First-principles data

| Crystal | Symmetry | System | Functional | Result | experiment |
|---|---|---|---|---|---|
| Ta2O5 | Cmmm | - | PBEsol | longest O–X distance (X = first-shell neighbor) 2.195 angstrom | - |
| hexagonal chromium nickel arsenide (CrNiAs) | P-62m | -3.6% equibiaxial strain in (0001) | PBEsol | net magnetization 0.87 μB/atom | CrNiAs (P-62m): net moment 0.37 μB/atom (at 4.2 K, from magnetisation, by an Arrott plot, on a polycrystal) |